[PET-MAD-S 1.6 (machine-learned potential)] monoclinic La6As2SbBi3 in C2/m, no. 12: frequency of the lowest Γ-point optical mode (negative values denote imaginary frequencies) = 45.95 1/cm
[PBEsol] trigonal BaGe4O9 (barium tetragermanate) in P321, no. 150, ε_biax = +1.6% in the (11-20) plane: frequency of the lowest Γ-point optical mode (negative values denote imaginary frequencies) = 46.32 1/cm, ε∞ (isotropic average) = 3.539, long-wavelength refractive index n∞ averaged over polarisation directions = 1.881; vs observed: unstrained BaGe4O9 (P321): refractive index = 1.797 (at 589 nm, in the basal plane, polarizing microscope)
[SevenNet-0 (machine-learned potential)] rhombohedral Zn2HfSiO6 in R3, no. 146: frequency of the lowest Γ-point optical mode (negative values denote imaginary frequencies) = 83.43 1/cm
[PBEsol] monoclinic Li4Sn2S5O in Cm, no. 8: frequency of the lowest Γ-point optical mode (negative values denote imaginary frequencies) = 52.03 1/cm
[WC] tetragonal Mg2SnTe4 in I-42m, no. 121: frequency of the lowest Γ-point optical mode (negative values denote imaginary frequencies) = 47.10 1/cm
[SevenNet-0 (machine-learned potential)] orthorhombic Co4PtFe in Pmm2, no. 25: frequency of the lowest Γ-point optical mode (negative values denote imaginary frequencies) = 75.83 1/cm
[PBEsol] Mg6TiO8 in Fm-3m, +2% uniaxial strain along [001]: frequency of the lowest Γ-point optical mode (negative values denote imaginary frequencies) = 176.1 1/cm
[r²SCAN] monoclinic Pb2HgSe2Te in Cm, no. 8: frequency of the lowest Γ-point optical mode (negative values denote imaginary frequencies) = 29.87 1/cm
[MACE-MPA-0 (machine-learned potential)] orthorhombic SrMgLa2O5 in Immm, no. 71: frequency of the lowest Γ-point optical mode (negative values denote imaginary frequencies) = -77.35 1/cm
[HSE06] cubic ScTaMoIr in F-43m, no. 216: frequency of the lowest Γ-point optical mode (negative values denote imaginary frequencies) = 136.0 1/cm
[PBEsol] trigonal ordered Cd0.5Hg0.5S0.25Se0.75 in P3m1, no. 156: frequency of the lowest Γ-point optical mode (negative values denote imaginary frequencies) = 19.38 1/cm
[PET-OMat-S (machine-learned potential)] monoclinic Sc4PSeS2 in P2/m, no. 10: frequency of the lowest Γ-point optical mode (negative values denote imaginary frequencies) = 111.7 1/cm
[MACE-MPA-0 (machine-learned potential)] Ta6CuC3S6 in C2/m: frequency of the lowest Γ-point optical mode (negative values denote imaginary frequencies) = -51.56 1/cm
[PBEsol] Co4Al3Si in R3: frequency of the lowest Γ-point optical mode (negative values denote imaginary frequencies) = 163.0 1/cm
[PET-OMat-S (machine-learned potential)] rhombohedral In4SbAs3Si4S4 in R3m, no. 160: frequency of the lowest Γ-point optical mode (negative values denote imaginary frequencies) = -157.9 1/cm
[PET-OMat-S (machine-learned potential)] SrCaAu2In2 in P-3m1: frequency of the lowest Γ-point optical mode (negative values denote imaginary frequencies) = 46.87 1/cm